- triclinic La16NiAu23Al7At (space group No. 1): DFT (r2SCAN) ρ 10.27 g/cm³, E_compound − E_competing phases 52 meV per atom, DOS at EF 0.59 per eV per atom
- triclinic Zr5Ti4N10 (space group No. 2), anion: N: DFT (r2SCAN) hydrolysis energy (forming NH3) -1.56 eV per H₂O
- NaCl-type LaO(211) surface: DFT (r2SCAN) γ_surf 1.1 J/m^2
- tetragonal Hf2TaSi2 (space group No. 127): DFT (r2SCAN) magnetic moment 0.0 μ_B/atom
- Na22Sb7S31 (space group P2): DFT (r2SCAN) (remark: the magnetic order is undecided) largest atom-resolved magnetic moment 0.20 Bohr magnetons, net magnetization 0.00 T, energy gain of the FM state over the most stable alternative spin configuration -1 meV per magnetic atom
- rhombohedral PbMg3Ti4O12 (space group No. 148): DFT (r2SCAN) atomic volume 12 A^3/atom
- tetragonal ThHfN2Te (space group No. 119): hybrid DFT (HSE06) theoretical VBM–CBM gap 2.0 eV
- rhombohedral Cd(OH)Cl (space group No. 160): r²SCAN+rVV10 atomic volume 15 A^3/atom; vs measured: Cd(OH)Cl (P63mc): volume = 14.87 Å³/atom (diffraction)
- BaZnAs2 (space group Pnma): r²SCAN+rVV10 ΔHf -0.9 eV atom⁻¹
- tetragonal LaTiGe (space group No. 129): DFT (r2SCAN) largest atom-resolved magnetic moment 0.88 Bohr magnetons, net magnetization 0.00 T, absolute spin polarisation at the Fermi level 0.00 %, energy gain of the FM state over the most stable alternative spin configuration -19 meV per magnetic atom
- Tl2Si3O7 (space group P-421m): hybrid DFT (HSE06) theoretical VBM–CBM gap 4.3 eV
- tetragonal Nb4WSiB2 (space group No. 140): DFT (r2SCAN) atomic volume 14 A^3/atom
- monoclinic ordered PbZr0.8Ti0.2O3 (space group No. 8): hybrid DFT (HSE06) atomic volume 14 A^3/atom
- tetragonal Pd4Pt4Bi (space group No. 139): DFT (r2SCAN) theoretical VBM–CBM gap 0.0 eV
- orthorhombic Sr5RuO8 (space group No. 55): DFT-PBEsol modulus of rigidity 44 GPa, modulus of elasticity 114 GPa
- cubic Cr2Al3SiC (space group No. 227): DFT-PBEsol ΔHf 0.3 eV atom⁻¹
- triclinic Li2Al2VO5 (space group No. 2): DFT (r2SCAN) ρ 3.92 g/cm³, E_compound − E_competing phases 52 meV per atom, cohesive energy 5.70 eV atom⁻¹
- tetragonal YVO4 (space group No. 141): r²SCAN+U atomic volume 13 A^3/atom; vs measured: volume = 13.28 Å³/atom (diffraction)
- trigonal PbTi2O6 (space group No. 162): HSEsol atomic volume 11 A^3/atom
- cubic NaZnGa3GeTe4 (space group No. 198): hybrid DFT (HSE06) theoretical VBM–CBM gap 1.4 eV
- DyOBr (space group P4/nmm): DFT (r2SCAN) bulk elastic modulus 31 GPa
- tetragonal ZnGaAlGeP4(110) surface (space group No. 82): r²SCAN+rVV10 (remark: may be polar) γ_surf 1.1 J/m^2
- CaPbMg7Si7F48 (space group R3): DFT (r2SCAN) ΔHf -3.5 eV atom⁻¹
- cubic Na2HgCl4 (space group No. 227): r²SCAN+rVV10 effective mass of electrons 0.43 m_0
- orthorhombic CsTa4WSi10N20 (space group No. 38): DFT (r2SCAN) bulk elastic modulus 87 GPa
- Y11W12SiO48 (space group P1): r²SCAN+U (remark: the magnetic order is undecided) magnetic moment 0.2 μ_B/atom
- MgTiRuPt (space group F-43m): DFT (r2SCAN) modulus of rigidity 99 GPa, modulus of elasticity 253 GPa
- monoclinic MgIn2SiO4 (space group No. 8): DFT (r2SCAN) theoretical minimum direct band gap 1.82 eV
- Ba2CuInO3Te (space group P4/nmm), (001) surface: DFT (r2SCAN) γ_surf 0.7 J/m^2
- hexagonal Ga2Te3 (space group No. 169): r²SCAN+rVV10 atomic volume 31 A^3/atom
- Cd3(BO3)2 (space group Pnnm): an optimally tuned hybrid with spin-orbit coupling theoretical VBM–CBM gap 4.4 eV
- As2Se2S (space group C2/m): r²SCAN+D4 theoretical minimum direct band gap 1.02 eV